Q: What does r2SCAN give for a 2D form of As2Se3 (uniaxially strained by +1.6% along a shortest lattice vector) (remark: doubtful: it relaxed to a cell whose proportions differ from the given one's by over 8%; without LO-TO splitting)?
A: The ω_max(Γ) is 291 cm⁻¹.

Q: What does PBE+D3 give for a 2D form of ZnGeBr5Cl (remark: doubtful)?
A: The ionization energy is 6.94 eV.

Task: estimate the PET-OMAD-S (machine-learned potential) result for monoclinic W2ZrHfS8 (C2/m).
Answer: enthalpy of formation -1.02 eV/atom

Q: What does PBEsol give for vacancy-ordered double perovskite TiK2Cl6 (Fm-3m) (+1.6% strain applied along the [110] axis) (remark: doubtful)?
A: The electron effective mass m* is 2.19 m_e.

Q: What does LAK give for rhombohedral Zn4PbSe5 (R3m)?
A: The electron effective mass m* is 1.01 m_e.

Q: What does PBEsol give for rhombohedral SnGeSe2 (R-3m)?
A: The cell parameter a is 4.063 Å, the unit cell dimension c is 20.02 Å, the ρ_calc is 6.081 g/cm³, the average nearest-neighbor distance ⟨d_NN⟩ is 2.844 Å, the d_min(Se–first shell) is 2.809 Å and the longest Se–neighbour distance in the first coordination sphere is 2.951 Å.

Task: estimate the GW (G0W0 from PBE) result for trigonal CdMgTe2 (P3m1).
Answer: theoretical min. direct gap 2.248 eV

Task: estimate the PBE result for C11b NbSi2 (I4/mmm).
Answer: density of electronic states g(E) within roughly 0.2 eV on either side of the Fermi level 0.314 states/eV per atom and mean carrier speed at the Fermi energy 6.737 10⁵ m/s

Task: estimate the r2SCAN result for monoclinic Cu3PS4 (P21).
Answer: ρ_calc 4.082 g/cm³, average nearest-neighbor distance ⟨d_NN⟩ 2.144 Å, cell parameter a 6.246 Å, b-axis lattice constant 6.413 Å, unit cell dimension c 7.105 Å and cell angle beta (conventional cell) 90.01 deg

Q: What does PBEsol give for cubic InSc3N4 (Pm-3m)?
A: The theoretical min. direct gap is 0.627 eV.

Task: estimate the PET-OMAD-S (machine-learned potential) result for orthorhombic NbScGe4 (F222).
Answer: atomic volume 16.6 Å^3/atom

In experiments on unstrained SnZnO3 (R3c), a = 5.262, c = 14.003 Å (powder).
Q: What does PBE give for rhombohedral SnZnO3 (R3c) (-0.75% strain applied along the [0001] axis)?
A: The cell parameter a is 5.360 Å, the unit cell dimension c is 14.12 Å, the ρ_calc is 6.583 g/cm³, the average nearest-neighbor distance ⟨d_NN⟩ is 2.033 Å, the d_min(Zn–first shell) is 2.023 Å and the longest Zn–neighbour distance in the first coordination sphere is 2.023 Å.

As measured, CdBr2 (R-3m) has a band gap of 4.47 eV.
Q: What does SCAN give for CdCl2-type CdBr2?
A: The theoretical E_g is 3.28 eV.

Q: What does LDA give for InGa5As3Sb3 (P3m1)?
A: The enthalpy of formation is -0.16 eV/atom.

Q: What does r²SCAN+rVV10 give for B2 InLa?
A: The density of electronic states g(E) within roughly 0.2 eV on either side of the Fermi level is 0.454 states/eV per atom, the mean carrier speed at the Fermi energy is 4.158 10⁵ m/s, the arithmetic mean of the Voigt and Reuss shear moduli is 23.14 GPa, the Hill Young's modulus E_H is 60.68 GPa, the elastic stiffness c11 is 65.79 GPa and the elastic stiffness c12 is 47.40 GPa.

Q: What does PBE+D2 give for a sheet of MnTiCl6 (-2.4% biaxial strain in its plane)?
A: The maximum site-projected spin moment is 4.159 μB.

Q: What does PET-OMAD-S+D3(BJ) (machine-learned potential) give for trigonal Cd2AsCl (P3m1) (remark: without LO-TO splitting)?
A: The ω_max(Γ) is 226 cm⁻¹.

Task: estimate the WC result for WMoO6 (P21/m) (+1% biaxial strain in the (001) plane).
Answer: theoretical E_g 1.15 eV

Task: estimate the r2SCAN result for Al3As2Sb (I-4m2).
Answer: atomic volume 25.0 Å^3/atom

Q: What does PBE give for tetragonal NiCoMoSi6 (I4mm)?
A: The density of electronic states g(E) within roughly 0.2 eV on either side of the Fermi level is 0.338 states/eV per atom.

Q: What does PBE give for Zr2HfS6 (P-3m1)?
A: The atomic volume is 20.3 Å^3/atom.

Task: estimate the r2SCAN result for orthorhombic Ge3SiO8 (Cmmm) (biaxial ε_∥ = +0.5%, (001) plane).
Answer: atomic volume 9.0 Å^3/atom

Experiment gives Au (Fm-3m) a volume of 16.96 Å³/atom (diffraction).
Q: What does LDA give for Au (Fm-3m)?
A: The atomic volume is 16.5 Å^3/atom.

Task: estimate the LDA result for rhombohedral GaBN2 (R3m).
Answer: orientationally averaged electronic relative permittivity ε_r,∞ 5.390, long-wavelength refractive index n_∞ averaged over polarisation directions 2.322 and birefringence Δn (n_e − n_o) 0.056